BrCaHO (space group No. 186); LDA; average volume per atom 16.0 Å3/atom
CoFe2Mn2Ni (space group No. 99), in the Fe2CoPt2Ni lattice; HSE06; net magnetic moment μ 2.83 μB/atom
Cu2Eu2GeSi (space group No. 187); r²SCAN; heat of formation -0.53 eV per atom
AlHf5 (space group No. 65); rev-vdW-DF2; electronic density of states near the Fermi level (within about 0.2 eV) 1.057 states/eV per atom
Pb4MgSe2Te3 (space group R3m); r²SCAN; average volume per atom 30.9 Å3/atom
β-strontium dibromide (space group No. 225); DD-r2SCANH; calculated band-gap energy 6.64 eV
CdCl6CsTl (space group No. 149), (0001) biaxial strain, ε = +0.75%; PBEsol; calculated band-gap energy 2.44 eV
KRhO2 (space group P63/mmc); WC; average volume per atom 12.4 Å3/atom
Rb4ClBr3 (space group Pm-3m), +2.4% uniaxial strain along [110], other dimensions held; PET-MAD-S 1.6+D3(BJ) (machine-learned potential); min. optical phonon freq. at Γ (imag. as negative) 33.23 cm^-1
AlCaNbO6Sr (space group No. 216); TM; average volume per atom 11.6 Å3/atom
mercury(II) sulfide (space group No. 5); DSH; calculated band-gap energy 2.15 eV; vs measured: HgS (α (trigonal)): band gap 2.0 eV
O12SeTe3 (space group No. 3); r²SCAN; mean bond length at the Te site for 6-fold coordination 1.939 angstrom; mean bond length at the Se site for 6-fold coordination 1.816 angstrom
Nb2SSeTi2 (space group No. 74), sheared by +2.25% between the [010] and [001] axes; HSE12s; calculated band-gap energy 0.00 eV
N8Sc5Y3 (space group No. 166); PBEsol (remark: without LO-TO splitting); highest Γ-point phonon frequency 608 cm^-1
GaHf2Zn3 (space group No. 166); PET-OMAD-S (machine-learned potential); elastic constant C44 78.25 GPa; Poisson's ratio νH in the Hill approximation 0.241; vL (polycrystal) 4.499 km s⁻¹; S-wave velocity of the polycrystalline material 2.628 km s⁻¹; θD from the mean sound velocity 345.0 K
Al3As5BGa (space group No. 160), (0001) biaxial strain, ε = -0.75%; PET-OMat-S (machine-learned potential); strain energy per atom 1.209 meV atom⁻¹; mean biaxial stress (tension positive) -1.199 GPa
Be3SeTe4Zn2 (space group No. 160), uniaxial [11-20] strain of -0.75%; PET-MAD-S 1.6 (machine-learned potential); strain energy per atom 0.337 meV atom⁻¹; uniaxial stress (tension positive) -0.625 GPa
CsIn2RbSe4 (space group No. 187); r²SCAN; hole effective mass mh* harmonically averaged over directions 0.821 m_e
Ca2O6WZn (space group No. 87); PBEsol (remark: doubtful); hole effective mass mh* harmonically averaged over directions 0.724 m_e
zinc-blende gallium monoarsenide, uniaxial [001] strain of +4.5%; PET-OMat-S (machine-learned potential); average volume per atom 24.3 Å3/atom; vs measured: unstrained GaAs (F-43m): volume 22.59 Å³/atom (diffraction)
Co3GaHf3In2Ni3 (space group No. 44); WC; calculated band-gap energy 0.00 eV
AsGa2Sb (space group No. 156), uniaxial [11-20] strain of -1.2%; MACE-MPA-0 (machine-learned potential) (remark: without LO-TO splitting); highest Γ-point phonon frequency 234 cm^-1
As4Cd2GeSn (space group No. 121); PBEsol; electronic density of states near the Fermi level (within about 0.2 eV) 0.110 states/eV per atom; Hill-averaged shear modulus GH 23.44 GPa; Hill Young's modulus EH 61.88 GPa; elastic constant C11 76.26 GPa; elastic constant C12 46.43 GPa; elastic constant C13 47.09 GPa
La2MoN6W (space group No. 6); HSE06; calculated band-gap energy 1.35 eV